First-principles data

Calculations on orthorhombic Ba2La2Co4O11 in Pmmm with r²SCAN+U yield an energy of formation of -2.30 eV/atom.
Calculations on a (0001) slab of hexagonal Ti2IrGa3 in P6_3/mmc with the study of adsorption in HSE06 (starting from r²SCAN's structures) yield an adsorption energy of Cl by HSE06 of -2.06 eV.
Calculations on orthorhombic perovskite PrInO3 with r²SCAN (on a learned potential's structures, which DFT didn't relax again where its forces were small, with any size correction from that potential's own relaxations) yield a migration barrier for interstitial Cu along the easiest path of 0.322 eV.
Calculations on tetragonal Cu2GaBSe4 in I-4 with HSE06 yield a theoretical least direct gap of 2.17 eV.
With vdW-DF-cx, we obtain for PbGe4Te4Se in R3m a volume of 27.1 Å³/atom.
With r2SCAN, we obtain for a (0 1 0) slab of triclinic Ag5Au3S4 in P1 a surface energy of 0.23 J/m2.
With r2SCAN, we obtain for orthorhombic Ta24VW7 in Fmmm a volume of 17.4 Å³/atom.
With DD-r²SCANH, we obtain for rhombohedral CsNdTe2 in R-3m (remark: 4f levels left out) a theoretical band gap of 2.34 eV.
Calculations on monoclinic CaLaAl3O7 in P2_1 with HSE06 yield a theoretical band gap of 6.01 eV.
Calculations on orthorhombic TlAgTe in Pnma with r2SCAN yield an electronic permittivity by r2SCAN of 14.72.
Calculations on an interstitial P atom in orthorhombic Zr3PbO in Cmcm with r2SCAN (remark: with one O atom pushed out of its site, with the framework broken) yield a binding energy of one added P atom of 2.39 eV.
With r²SCAN+rVV10, we obtain for SrInF5 in C2/c a net moment of 0.00 μB/atom.
With r2SCAN, we obtain for orthorhombic BaAg in Pnma a density of 5.63 g/cm³, an energy above competing phases of -21 meV/atom, a cohesive energy of 2.72 eV/atom and a states at Fermi level of 0.66 per eV per atom. When it is measured, the density is 5.68 g/cm³ (FeB type, X-ray diffraction).
Calculations on Cu2InGaTe2Se2 in C2 with r²SCAN+rVV10 yield a density of 5.89 g/cm³, an energy above competing phases of 34 meV/atom and a cohesive energy of 3.46 eV/atom.
With r²SCAN+U, we obtain for monoclinic Mn15SnO4F24 in Cm a density of 4.47 g/cm³ and an energy above competing phases of 39 meV/atom.
With RPA on RPBE's orbitals, for r²SCAN+rVV10's lowest face, we obtain for K2NiF4-type Ba2PbO4 a surface energy by the RPA of 0.69 J/m².
With r2SCAN, we obtain for tetragonal RbAg4Cd8 in I4/mmm a shear modulus of 9 GPa and a Young's modulus of 26 GPa.
Calculations on triclinic MnZr7Mo8O32 in P1 with HSE06 yield a theoretical band gap of 1.52 eV.
With r2SCAN, we obtain for monoclinic Ag8Sn3 in C2/m a shear modulus of 18 GPa and a Young's modulus of 52 GPa.
With r2SCAN, we obtain for a (1 0 0) slab of tetragonal TmPdGa5 in P4/mmm a surface energy of 0.96 J/m2.
With r2SCAN, we obtain for monoclinic Zn2HfO4 in C2/m a density of 6.96 g/cm³, an energy above competing phases of 68 meV/atom and a cohesive energy of 5.45 eV/atom.
Calculations on orthorhombic Sr2OI2 in Ibam with r2SCAN yield a volume of 32.2 Å³/atom. Experiment gives Sr2OI2 (Ibam) a volume of 31.09 Å³/atom (173 K, diffraction).
Calculations on rhombohedral TlBiS2 in R-3m with r2SCAN yield a volume of 27.3 Å³/atom. When it is measured, the volume is 26.59 Å³/atom (295 K, diffraction).
Calculations on Al8TiGe7O28 in P1 with HSE06 yield a theoretical band gap of 5.70 eV.